Computed values

formula	space group	case	functional	remark	result	observed
V$_2$Se$_3$	R-3c	-	DFT (PBEsol)	not the ground state; doubtful	density of states within about 0.2 eV of the Fermi level 0.777 states/eV per atom	-
CrCu$_3$Te$_4$	P-43m	-	DFT (r2SCAN)	-	formation energy -0.2 eV/atom	-
Cu$_4$Si	I4/m	uniaxial strain ε = -1% along [110]	OFR2	-	density of states within about 0.2 eV of the Fermi level 0.262 states/eV per atom	-
Hf$_3$SnS$_5$Se$_3$	P3m1	-	r2SCAN+D3(BJ)	-	volume 24 Å³/atom	-
MoPtAu	Cmmm	-	BEEF-vdW	-	density of states within about 0.2 eV of the Fermi level 0.751 states/eV per atom	-
MgTiCdGa	Pmmm	-	DFT (LDA)	-	volume 17 Å³/atom	-
CsCuBr$_3$	I4/mmm	-	MACE-MPA-0 (machine-learned potential)	-	volume 33 Å³/atom	CsCuBr3 (C2221): volume 30.98 Å³/atom (diffraction)
HfNi$_4$S$_4$	I-42m	+0.5% equibiaxial strain in (110)	PET-MAD-S 1.6 (machine-learned potential)	-	volume 16 Å³/atom	-
AgZn$_2$GaS$_4$	Aem2	-	N12-SX	-	calculated band gap 2.0 eV	-
W$_2$Pd$_2$AgAu	Imma	-	DFT (LDA)	doubtful: it includes the strain energy of another functional's geometry	formation energy 0.0 eV/atom	-
CsAlS$_2$	C2/c	uniaxial strain ε = -1.5% along [010]	hybrid DFT (HSE06)	-	longest distance from Cs to its first shell of neighbours 3.776 Å; mean transverse strain 0.363 %	-
HoPo	I4/mmm	-	DFT (LDA)	-	magnetic moment 0.0 μB/atom	-
TiNbGe$_2$Si$_2$	F222	-	DFT (PBEsol)	-	calculated band gap 0.0 eV	-
TiMo$_2$Pt$_2$Al$_4$	C222	at a pressure of 4 GPa	hybrid DFT (HSE06)	-	volume 15 Å³/atom	-
CaAgAs$_2$	P4/nmm	-	DFT (r2SCAN)	doubtful: it relaxed to a cell whose proportions differ from the given one's by over 8%; without LO-TO splitting	highest zone-center phonon 182 cm-1	-
Ba$_3$Te$_2$O$_9$	R-3m	-	hybrid DFT (HSE06)	-	volume 14 Å³/atom	Ba3Te2O9 (P63/mmc): volume 15.19 Å³/atom (diffraction)
IrNi$_3$Cu$_4$	Cmm2	-	PBEsol+DMFT	-	largest lasting moment of a d shell in the paramagnet 0.450 μB; largest instantaneous moment of a d shell 1.030 μB; mass enhancement of the quasiparticles 1.732	-
MgHgZn$_2$Te$_4$	Amm2	-	MN12-SX	-	calculated band gap 1.3 eV	-
SrGe$_2$I$_6$	C2/m	-2% equibiaxial strain in (001)	GW (G₀W₀@r2SCAN)	-	calculated band gap 3.4 eV	-
Mo$_2$RuNiSi$_2$	P-4m2	-	DFT (PBEsol)	-	volume 15 Å³/atom	-
MnAg$_3$	Pm-3m	-	SevenNet-l3i5 (machine-learned potential)	not the ground state	longitudinal speed of sound in a polycrystal 3.838 km/s; transverse speed of sound in a polycrystal 1.617 km/s; elastic Debye temperature 210.6 K	-
ScHfPt$_4$Si$_2$	Amm2	-	DFT (LDA)	doubtful: it includes the strain energy of another functional's geometry	formation energy -1.1 eV/atom	-
Mg$_3$Cd$_2$ZnSe$_6$	P3m1	-	SG4	-	electron effective mass 0.13 m_e	-
C$_{14}$H$_{12}$Br$_4$	P-1	at a pressure of 1.5 GPa	rVV10	-	hole mass (harmonic mean over directions) 1.151 m_e	-